First-principles data

At the DFT (r2SCAN) level, Mg3ZnO4 (P3m1) (-1% uniaxial strain along [0001]) shows a mean atomic volume of 11.8 Å^3/atom.
At the MS-PBEl level, SrCa3Pb6Ga2 intermetallic (No. 160) shows a mean atomic volume of 30.3 Å^3/atom.
According to DFT (r2SCAN), bismuth selenide (Bi2Se3) (No. 167) has a mean atomic volume of 31.5 Å^3/atom. Experimentally, Bi2Se3 (R-3m) has a volume of 28.38 Å³/atom (diffraction).
According to DFT (r2SCAN), AgGaCl3Br (No. 1) (under uniaxial strain of -1% in the [100] direction) has a mean atomic volume of 29.9 Å^3/atom.
At the HSEsol+SOC level, scandium gallium oxide (ScGaO3) (No. 54) shows a mean atomic volume of 11.3 Å^3/atom.
According to DFT (PBEsol), strontium magnesium sulfide (SrMg3S4) (No. 65) has a mean atomic volume of 19.7 Å^3/atom.
At the hybrid DFT (HSE06) level, SnGe4O9 (No. 5) shows a mean atomic volume of 12.9 Å^3/atom.
According to GFN1-xTB (tight binding), indium gallium arsenide (InGa2As3) (No. 20) has a mean atomic volume of 24.2 Å^3/atom.
At the optB88-vdW level, Ti2Te (P63/mmc) shows a mean atomic volume of 20.6 Å^3/atom.
According to DFT-LDA, ZrNi2Si2 (I4/mmm) (at 7.5 GPa) has a mean atomic volume of 12.6 Å^3/atom. In the lab, ZrNi2Si2 (I4/mmm) at ambient pressure shows a volume of 13.61 Å³/atom (diffraction).
At the DFT (r2SCAN) level, hafnium titanium vanadium germanide (HfTiV2Ge2) (No. 107) shows a mean atomic volume of 15.8 Å^3/atom.
According to DFT (r2SCAN), RbPSe3 (No. 71) has a mean atomic volume of 31.8 Å^3/atom. As measured, RbPSe3 (P3121) has a volume of 29.22 Å³/atom (100 K, diffraction).
At the DFT-LDA level, Cd2Mg4S5Se (No. 160) shows a mean atomic volume of 23.6 Å^3/atom.
According to DFT-LDA, W2IrRh intermetallic (No. 25) has a mean atomic volume of 14.3 Å^3/atom.
At the r2SCAN+D3(BJ) level, francium rhodium fluoride (Fr2RhF5) (No. 123) ((001)-plane biaxial strain: -1%) shows a mean atomic volume of 22.4 Å^3/atom.
At the DFT (PBEsol) level, ScIn2GaN4 (C2/m) shows a mean atomic volume of 11.5 Å^3/atom.
According to DFT (r2SCAN), yttrium indium bismuth oxide (Y6InBiO2) (No. 225) (under uniaxial strain of +1% in the [110] direction) has a mean atomic volume of 22.0 Å^3/atom.
According to DFT (r2SCAN), Sc4Se3STe2 (No. 5) ((010)-plane biaxial strain: +1%) has a mean atomic volume of 26.9 Å^3/atom.
At the mBEEF level, BaCaLa2Rh (P4/mmm) shows a mean atomic volume of 38.6 Å^3/atom.
At the PET-OMat-S (machine-learned potential) level, AlB3P2As2 (No. 35) shows a mean atomic volume of 15.1 Å^3/atom.
According to hybrid DFT (HSE06), palladium aluminum telluride (PdAlTe4) (No. 12) has a mean atomic volume of 25.8 Å^3/atom.
At the DFT (r2SCAN) level, Al5PAs2Sb2 (No. 44) shows a mean atomic volume of 24.8 Å^3/atom.
At the DFT-LDA level, Ge5S2Se3 (R-3m) shows a mean atomic volume of 20.0 Å^3/atom.
At the HSE06+D3(BJ) level, Al4TeSeS2 (No. 160) shows a mean atomic volume of 23.6 Å^3/atom.
According to PET-OMat-S (machine-learned potential), In3Ga2PAs4 (No. 44) has a mean atomic volume of 26.6 Å^3/atom.
At the PET-OMAD-S (machine-learned potential) level, Ge5SSeTe3 (No. 8) ((001)-plane biaxial strain: +1%) shows a mean atomic volume of 24.4 Å^3/atom.
At the PET-MAD-S 1.6 (machine-learned potential) level, TiAl3 intermetallic (No. 69) shows a mean atomic volume of 15.6 Å^3/atom.
At the DFT (r2SCAN) level, silver zinc indium sulfide (AgZnInS3) (No. 8) shows a mean atomic volume of 22.8 Å^3/atom.
According to hybrid DFT (HSE06), InAsO4 (No. 63) has a mean atomic volume of 13.3 Å^3/atom.
According to bond-order (force field), Cd5Se3Te2 (No. 44) ((010)-plane biaxial strain: -1.6%) has a mean atomic volume of 29.4 Å^3/atom.
According to PET-OMat-S (machine-learned potential), CdPbSSe (No. 156) has a mean atomic volume of 32.4 Å^3/atom.
At the DFT-LDA level, NaKH2 (R3m) shows a mean atomic volume of 16.7 Å^3/atom.